Q: What does CHGNet 0.3.0 (machine-learned potential) give for SrRuO3 (monostrontium ruthenate) (space group I4/mcm) (+1% uniaxial deformation along [110])?
A: The elastic strain energy is 0.533 meV/atom and the longitudinal stress in uniaxial tension (+) or compression (−) is 1.438 GPa.

Q: What does r2SCAN give for NaLaTi2O6 (space group Pmm2) (at 2.5 GPa) (remark: doubtful)?
A: The hole effective mass (harmonic mean over directions) is 1.375 m0.

Task: estimate the PBEsol result for Al1 Cu3 In2 O6 (space group C2/m) (+3% (001) biaxial strain, out-of-plane dimension fixed) (remark: doubtful).
Answer: hole effective mass (harmonic mean over directions) 2.463 m0 and elastic strain energy 25.12 meV/atom

Task: estimate the GFN1-xTB (tight binding) result for Mo1 Nb1 S1 Se3 (space group P3m1).
Answer: density of states at the Fermi level 0.930 states/eV per atom

Task: estimate the AM05 result for Al2 N1 P1 (space group R-3m) (+1.5% uniaxial deformation along [1-100]).
Answer: near-Fermi-level density of states (DOS, window half-width ≈ 0.2 eV) 0.205 states/eV per atom and average Fermi velocity 8.134 10⁵ m/s

Q: What does SCAN give for Cd1 Cr6 Ge1 (space group Pm-3) ((001) biaxial strain, ε = +1.6%)?
A: The calculated energy gap is 0.0 eV.

Task: estimate the PBEsol result for N3 V1 Zr2 (space group C2/m) ((001) biaxial strain, ε = -1%).
Answer: near-Fermi-level density of states (DOS, window half-width ≈ 0.4 eV) 0.481 states/eV per atom, largest local spin magnetic moment μ_spin 1.098 μB, elastic strain energy 4.307 meV/atom and half-trace of the in-plane stress tensor (compression negative) -6.179 GPa

Q: What does LDA give for Ni1 Pd4 Pt3 Si8 (space group Pm) (-3% uniaxial deformation along [100])?
A: The lattice parameter a is 5.327 angstrom, the b-axis length is 3.550 angstrom, the c-axis length is 11.88 angstrom, the density is 9.563 g/cc, the mean distance to the closest neighbouring atom is 2.375 angstrom and the shortest bond length from Pt to its first coordination sphere is 2.350 angstrom.

Task: estimate the SCAN result for LiInO2 (lithium indate) (space group I41/amd) ((001) biaxial strain, ε = +2.4%) (remark: doubtful).
Answer: hole effective mass (harmonic mean over directions) 1.411 m0

Task: estimate the optB86b-vdW result for MgPbBi2 (space group P4/mmm).
Answer: near-Fermi-level density of states (DOS, window half-width ≈ 0.2 eV) 0.497 states/eV per atom and average Fermi velocity 9.334 10⁵ m/s

Q: What does PBE give for LaCoO3 (space group Imma)?
A: The volume per atom is 12 Å^3/atom.
When LaCoO3 (Pm-3m) is measured, the volume is 11.15 Å³/atom (diffraction).

Q: What does PBE give for Sb2GaP3 (space group P3m1) (on the lattice of In2GaP3)?
A: The near-Fermi-level density of states (DOS, window half-width ≈ 0.2 eV) is 0.486 states/eV per atom.